According to PBEsol, orthorhombic Cd₃NiS₄ [Amm2] (remark: doubtful: it includes the strain energy of another functional's geometry) has an energy of formation of -0.44 eV per atom. According to LDA, trigonal CaH₂O₂ [P3̄m1] has a hole mass (harmonic mean over directions) of 1.098 m_e, a shear modulus (Hill average) of 25.56 GPa, a Young's modulus (Hill average) of 65.64 GPa, an elastic constant C11 of 120.1 GPa and an elastic constant C12 of 42.02 GPa. As measured, it has a shear modulus of 21.2 GPa (single crystal, Brillouin scattering), a Young's modulus of 51.4 GPa (single crystal, Brillouin scattering), a C11 of 102.8 GPa (single crystal, Brillouin scattering) and a C12 of 36.18 GPa (portlandite). At the revPBE level, hexagonal Mg₂Zn [P6̄m2] shows a density of states within about 0.2 eV of the Fermi level of 0.352 states/eV per atom. At the PBE level, cubic KInSn [F4̄3m] (remark: without LO-TO splitting) shows a top optical phonon of 156 cm⁻¹. According to PBEsol, monoclinic Ir₈GeSi₇ [Cm] (keeping the Ni₈GeSi₇ lattice) has a mean distance to the nearest neighbour of 2.285 Å and a mean distance from the Ir site to its 10 nearest neighbours of 2.492 Å. At the PBEsol level, hexagonal Cd₄P₂Se [P6̄m2] shows an energy of formation of -0.08 eV per atom. According to PET-OMat-S (machine-learned potential), hexagonal RhSn [P6₃/mmc] (remark: without LO-TO splitting) has a top optical phonon of 189 cm⁻¹. At the PBEsol level, rock-salt EuS [Fm-3m] (+1.6% uniaxial strain along [111]) (remark: doubtful) shows a density of states within about 0.2 eV of the Fermi level of 0.703 states/eV per atom and a spin polarisation near the Fermi level of 82.50 %. At the rSCAN level, trigonal Ti₂NbN₃ [P3̄m1] shows a density of states within about 0.2 eV of the Fermi level of 0.448 states/eV per atom. According to PBEsol, hexagonal HfMoN₂ [P6̄m2] has a volume of 10.5 Å³ per atom. According to WC, orthorhombic MoIrSiGe [Pmm2] (external pressure of 6 GPa) has a density of states within about 0.4 eV of the Fermi level of 0.522 states/eV per atom. According to PBE, trigonal Cu₂AlGaO₄ [P3̄m1] ((0001) plane strained biaxially by -1%) (remark: doubtful) has a strain normal to the (0001) plane of 0.374 %. According to r2SCAN+D3(BJ), triclinic Se₅S [P1] (+2% uniaxial deformation along [001], cell otherwise fixed) (remark: doubtful) has a hole mass (harmonic mean over directions) of 0.489 m_e. According to PET-OMat-S (machine-learned potential), beta-Sn3N4 [P63/m] has a lowest optical phonon at the zone centre (negative if imaginary) of -148.8 cm⁻¹. According to PBEsol, BaHfO2S [P4/mmm] has a computed smallest direct gap of 2.314 eV. At the PW91 level, Ru6Ir [P-3m1] (at 1.5 GPa) shows a computed band gap of 0.00 eV.